[r2SCAN with independent particles and HSE06's gap, at long wavelengths] Al8SiO14 in No. 26: long-wave birefringence by independent particles = 0.006, long-wave refractive index by independent particles = 1.60
[a thermal average over PBEsol's bands (fitted to HSE06's)] antifluorite Mg2Si: electrons' conductivity mass on HSE06's bands = 0.276 mₑ
[DFT-r2SCAN] Zr5AlSn2 in I4/mcm, (111) surface: work function = 3.87 eV
[r2SCAN+rVV10] ThRu2Si2(0 0 1) in No. 139: work function = 2.44 eV
[r2SCAN, from the optical spectrum] Ta5Sb4 in I4/m: plasma energy of the free electrons = 2.88 eV
[DFT-r2SCAN] TiNb3B8 in No. 191: density = 6.32 g/cm³, energy above competing phases = 2 meV/atom, cohesive energy = 6.98 eV/atom, states at Fermi level = 0.27 per eV per atom
[r2SCAN+rVV10] Sc2Se3(1 2 1) in No. 62: ionization potential = 5.92 eV
[r2SCAN+U] wolframite-type MnMoO4: formation energy = -2.07 eV per atom [expt.: MnMoO4 (C2/m): formation enthalpy -1190 kJ/mol (298 K, thermochemical tables)]
[r2SCAN+rVV10] AuI2 in P-1: net magnetic moment = 0.00 μB per atom
[HSEsol] ZnBeTe2 in No. 122: volume = 24.7 Å³ per atom
[DFT-r2SCAN] LiSc3S4 in C2/m: net magnetic moment = 0.00 μB per atom
[r2SCAN+rVV10] In3AsS3 in Cm, (310) surface: surface energy = 0.60 J/m²